According to DFT (PBEsol), Ta2MgO6 [P42/mnm] (-0.8% uniaxial strain along [001]) has a calculated band gap of 2.88 eV. Experiment gives unstrained Ta2MgO6 (P42/mnm) a band gap of 4.28 eV (absorption edge in optical transmission). According to PET-OMAD-S (machine-learned potential), BN [F-43m] has a volume of 5.9 Å³/atom. In experiments on it, the volume is 5.91 Å³/atom (diffraction). According to DFT (PBE), W3Nb [P2/m] has a density of 16.18 g/cm³, a mean distance to the nearest neighbour of 2.772 Å, a lattice constant a of 2.777 Å, a lattice constant b of 4.541 Å, a lattice constant c of 5.324 Å and a β of the conventional cell of 100.1 °. According to DFT-LDA, β-NaS [P63/mmc] (remark: doubtful: it includes the strain energy of another functional's geometry) has a formation energy of -0.93 eV/atom. When NaS (P63/mmc) is measured, the formation enthalpy is -398 kJ/mol for Na2S2, or -1.03 eV/atom (powder, 298.15 K, experimental value quoted from the National Bureau of Standards tables).